| Formula | Space group | System | experimental value | Theory | Remark | Highest phonon wavenumber at q = 0 (without LO–TO splitting) [cm⁻¹] |
|---|---|---|---|---|---|---|
| InCdLiSe3 | Cm | - | - | MACE-MPA-0 (machine-learned potential) | without LO-TO splitting | 359 |
| boron phosphide | P-6m2 | -3% [1-100] uniaxial strain, lateral dimensions fixed | unstrained BP (zinc blende, F-43m): highest zone-centre phonon 794 cm⁻¹ (300 K, Raman scattering) | rVV10 | without LO-TO splitting | 1019 |